Crystal  Space group  Case  Functional  Cell volume per atom [Å3/atom]  experiment
GdCu3O3  Im-3  -  r2SCAN meta-GGA  13.6  -
ClCr  I4/mmm  -  r2SCAN meta-GGA  20.0  -
Cu3O5W  Amm2  -  r2SCAN+U  12.8  -
SSnZn  C2/m  -  r2SCAN+rVV10  22.6  -
Fe5PbY12  Immm  -  r2SCAN meta-GGA  25.8  -
CrSSe3TiZn  Cm  -  r2SCAN+rVV10  20.2  -
Rh2S5Zr  P-1  -  r2SCAN+rVV10  17.7  -
FeMgNiSe4Sn  Pmm2  -  HSE06+D3  21.8  -
AgBi2NiZn  P1  -  r2SCAN+rVV10  22.6  -
Ga6AlAs7  R3m  -  r2SCAN meta-GGA  22.8  -
Al3Co  C2/m  non-spin-polarized  r2SCAN meta-GGA  14.2  -
RuSbTc5  P21/m  -  r2SCAN meta-GGA  14.9  -
In4Si  P21/m  -  r2SCAN meta-GGA  25.8  -
stibnite antimony trisulfide  -  -  r2SCAN+rVV10  24.7  volume 24.25 Å³/atom (173 K, diffraction)
VH2  I4/mmm  -  r2SCAN meta-GGA  6.6  VH2 (Fm-3m): volume 6.49 Å³/atom (diffraction)
C2NiW2  Fmm2  -  r2SCAN meta-GGA  10.5  -
Ag2GaZr  Cmcm  non-spin-polarized  r2SCAN meta-GGA  18.7  -
Cu3O4Ru  P-1  -  r2SCAN meta-GGA  11.5  -
GeNiV  Pnma  -  DFT (PBEsol)  12.6  -
Ge2Mo3  Pnma  -  r2SCAN meta-GGA  15.8  -
Zr3MoN5  Pnma  -  r2SCAN meta-GGA  11.7  -
Al2BaGe  Cmcm  -  r2SCAN meta-GGA  25.1  -
N3TiW  P4/nmm  -  r2SCAN meta-GGA  14.7  -
Al6B  P-3m1  -  r2SCAN meta-GGA  14.6  -
BaNNi  Pnma  -  r2SCAN meta-GGA  19.9  volume 19.89 Å³/atom (diffraction)
BaC3Mg2Y2  R-3m  -  r2SCAN meta-GGA  19.1  -
AgTaSb2Te6  P63/mcm  -  r2SCAN+rVV10  29.6  -
Mn2WO7  P21/c  -  r2SCAN+U+rVV10  9.9  -
O4Sc2Zn spinel  -  -  r2SCAN meta-GGA  11.9  -
O8Pr3Ru2  P4/mmm  -  r2SCAN meta-GGA  14.4  -
B3In2  C2/m  -  r2SCAN meta-GGA  15.9  -
O5SrTeTi  P-1  -  r2SCAN meta-GGA  14.0  -